First-principles data

ordered RbCd0.5Zn0.5As (space group P-6m2, #187) by LDA → calculated energy band gap 0.00 eV
SrZnCu2As2 (space group P-3m1, #164) by HSE06 → calculated energy band gap 0.00 eV
Cd2CuZnO4 (space group P-42m, #111) by HSE06 (remark: doubtful) → calculated energy band gap 1.45 eV
fluorite-type SrCl2 (space group Fm-3m), -1.2% biaxial strain in the (111) plane by GW (G₀W₀@LDA) → calculated energy band gap 7.60 eV; vs measured: unstrained SrCl2 (Fm-3m): band gap 7.5 eV
Ca6SnO8 (space group Fm-3m, #225) by LC-ωPBE → calculated energy band gap 10.24 eV
Ta3Nb3Pt2 (space group R32) by HSE06 → calculated energy band gap 0.00 eV
IrSCl (space group P3m1, #156) by HSE06+D3 → calculated energy band gap 2.77 eV
Rb2HfBr4I2 (space group C2/m, #12) by mTASK → calculated energy band gap 4.09 eV
hexagonal InGaO3 (space group P63/mmc), +0.8% biaxial strain in the (11-20) plane by CAM-B3LYP → calculated energy band gap 6.27 eV; vs measured: unstrained InGaO3 (β-Ga2O3 type, C2/m): band gap 3.3 eV (approximate)
CdTiRuIr (space group Imm2) by optB88-vdW → calculated energy band gap 0.00 eV
CsZnBiBr6 (space group P312, #149), on the lattice of CsCdBiBr6 by HSE06 → calculated energy band gap 4.18 eV
ordered Mg0.5Zn0.5I (space group P6_3/mmc, #194) by DD-r²SCANH → calculated energy band gap 3.65 eV
Mo2H (space group I4_1/amd, #141) by HSE06 → calculated energy band gap 0.00 eV
MgV2O5 (space group Cmcm, #63) by HSE06 → calculated energy band gap 3.50 eV
WSn (space group P6/mmm), on the lattice of VSn by TPSS → calculated energy band gap 0.00 eV
SnSe2 (space group I-42d, #122) by DD-r²SCANH → calculated energy band gap 2.55 eV; vs measured: SnSe2 (P-3m1): band gap 1.02 eV
Fe2Co (space group Cmmm, #65) by HSE06 → calculated energy band gap 0.00 eV
Ga2Al5As5Sb2 (space group R3m, #160) by HSE06 → calculated energy band gap 0.88 eV
SrAl2P2 (space group P6_3/mmc, #194) by r²SCAN0 → calculated energy band gap 1.46 eV
CdSnS2 (space group P4/mmm, #123), on the lattice of CdPbS2 by MS-PBEl → calculated energy band gap 0.00 eV
rock-salt BaO (space group Fm-3m, #225) by DSH → calculated energy band gap 4.69 eV; vs measured: band gap 3.98 eV (NaCl structure, 2 K, direct, at X)
wurtzite AlP (space group P6_3mc, #186), +1% biaxial strain in the (0001) plane by DSH → calculated energy band gap 2.78 eV; vs measured: unstrained AlP (zincblende, F-43m): band gap 2.45 eV (298 K, indirect)
Be4Si3CN8 (space group C2, #5) by DD-RSH-CAM → calculated energy band gap 5.88 eV
β-InSe (space group P6_3/mmc, #194), +1% uniaxial strain along [11-20] by HSE06+D3 → calculated energy band gap 1.20 eV; vs measured: InSe (P63/mmc): band gap 1.34 eV (as the energy of the lowest free exciton, at 17 K, by optical absorption, on a single crystal)